| crystal | space group | case | method | remark | result | measured |
|---|---|---|---|---|---|---|
| ZrTi5N4 | C2/m | - | r²SCAN, Reuss's bound at 300 K | - | r2SCAN Reuss-averaged bulk modulus at 300 K 203.5 GPa | - |
| ErMg5Rh6 | Cmmm | - | r²SCAN | - | calculated density 8.12 g/cm^3; energy relative to the most stable decomposition products -1 meV per atom; DOS(E_F) 0.43 per eV per atom | - |
| LiLaNi | Cmcm | - | r²SCAN, with independent particles | - | optical constant k of the film at 248 nm 2.15; thin-film refractive index (n) at λ = 248 nm 0.87 | - |
| rock-salt ThN | Fm-3m | - | r²SCAN | - | width of the transparency window above the lowest plasmon 0.00 eV; width of the spectral range with hyperbolic behavior 0.00 eV; chroma in the L*a*b* color space 49; lightness in CIE L*a*b* colour space 80; a* (redness/greenness) -7; color coordinate b* 49 | - |
| MgTiN2 | R-3m | - | r²SCAN | - | r2SCAN high-frequency relative permittivity 9.99 | - |
| La4In2O | I4/mmm | (001) surface | r²SCAN | - | surface energy 0.6 J/m^2 | - |
| N-Nb2O5 | C2/m | - | r²SCAN | - | electron effective mass m* 0.75 m₀ | Nb2O5 (phase not stated): electron mass = 3 m_e (density-of-states) |
| Sr3P4 | Fdd2 | temperature: 900, bands: hse06, carriers: holes, doping: 19 | derived from AMSET without the carriers' screening of phonons (r²SCAN's bands fitted to HSE06's, with spin-orbit coupling), and from the phonons' Boltzmann equation (r²SCAN) | - | peak p-type ZT at 900 K with the lattice thermal conductivity scaled from 300 K 0.564 | - |
| hexagonal La2O3 | P-3m1 | - | r²SCAN+rVV10 | - | calculated density 6.66 g/cm^3; energy relative to the most stable decomposition products -453 meV per atom; energy of cohesion 7.14 eV per atom | density = 6.51 g/cm³ (approximate), cohesive energy = 7.03 eV per atom (with the zero-point motion left in, extrapolated to 0 K, from enthalpies of formation and atomisation) |
| WPd2 | Immm | - | GGA-PBEsol | - | calculated density 15.04 g/cm^3; energy relative to the most stable decomposition products -10 meV per atom; DOS(E_F) 0.58 per eV per atom | - |
| Pt2Au | P-3m1 | - | r²SCAN | - | average volume per atom 16 Å³/atom | - |
| Rh5Pt4 | I4/mmm | - | r²SCAN | - | magnetic moment 0.0 μB per atom | - |
| GeVO4 | I41md | temperature: 300 | r²SCAN | without scattering by spins | κ_L along the highest-κ direction at 300 K (r2SCAN, BTE) 18.38 W/m-K; isotopically pure average lattice thermal conductivity at 300 K (r2SCAN, BTE) 16.34 W/m-K; lattice thermal conductivity along the a axis at 300 K from the Boltzmann transport equation with r2SCAN 15.04 W/m-K; BTE-calculated b-direction phonon thermal conductivity κ_ph at 300 K in r2SCAN 15.04 W/m-K; c-axis phonon thermal conductivity κ_ph at T = 300 K (Boltzmann transport equation, r²SCAN meta-GGA) 18.38 W/m-K | - |
| TaNb | Pm-3m | spin-orbit: if heavy | the bands' velocities (r²SCAN, with PBEsol's spin-orbit correction) | - | Drude plasma energy at the r2SCAN level, with any correction for the spin-orbit interaction 8.78 eV | - |
| delafossite LuAgO2 | R-3m | - | HSE | - | calculated lowest direct bandgap 4.37 eV; calculated electronic band gap E_g with SOC included 3.48 eV; calculated density 8.26 g/cm^3; energy relative to the most stable decomposition products -14 meV per atom | - |
| Na2BaGeTe4 | I-42m | - | HSE06, of the electrons alone, at long wavelengths | - | refractive index anisotropy (Δn) 0.029; index of refraction 2.552 | - |
| In3Al5O12 | Ia-3d | - | HSE06+D3 | - | calculated lowest direct bandgap 4.53 eV; calculated electronic band gap E_g with SOC included 4.46 eV; calculated density 5.52 g/cm^3; energy relative to the most stable decomposition products 64 meV per atom | - |
| Sc2(CN2)3 | R-3c | - | r²SCAN | - | calculated density 2.35 g/cm^3; energy relative to the most stable decomposition products -66 meV per atom; energy of cohesion 6.29 eV per atom | - |
| MgCoO2 | P21/m | - | HSE | - | phonon mean free path at 50% cumulative lattice thermal conductivity at 300 K (BTE, HSE06) 89.3 nm; four-phonon scattering fraction for heat-carrying phonons at 300 K (BTE, HSE06) 4.8 % | - |
| MoN | P63/mmc | - | r²SCAN | - | r2SCAN square-wire resistivity ρ (w = 8 nm, T = 300 K, any SOC correction included) 19.3 μΩ·cm; Drude momentum relaxation time of electrons at 300 K in r2SCAN, with any spin-orbit coupling correction included 5.6 fs; phonon-limited resistivity at 77 K from the Ziman formula (r2SCAN, including any spin-orbit correction) 2.17 μΩ·cm; Drude plasma energy at the r2SCAN level, with any correction for the spin-orbit interaction 6.83 eV; relative increase in electron-phonon resistivity with temperature at 300 K in r²SCAN (spin-orbit correction included, if any) 0.406 % per K; resistivity anisotropy ρ_max/ρ_min 4.13 | - |
| Mg4CdS5 | I-4m2 | - | HSE | - | calculated band gap E_g 3.7 eV | - |
| SnSe5 | C2/m | - | r²SCAN's bands fitted to HSE06's (with spin-orbit coupling) | - | band-gap energy of the bands employed, from HSE06 with spin-orbit coupling (SOC) 1.07 eV | - |
| Gd2Zr2O7 | Fd-3m | - | r²SCANh | - | magnetic moment 0.0 μB per atom | - |
| GdGa3(BO3)4 | R32 | - | r²SCAN | - | bulk modulus B 195 GPa | - |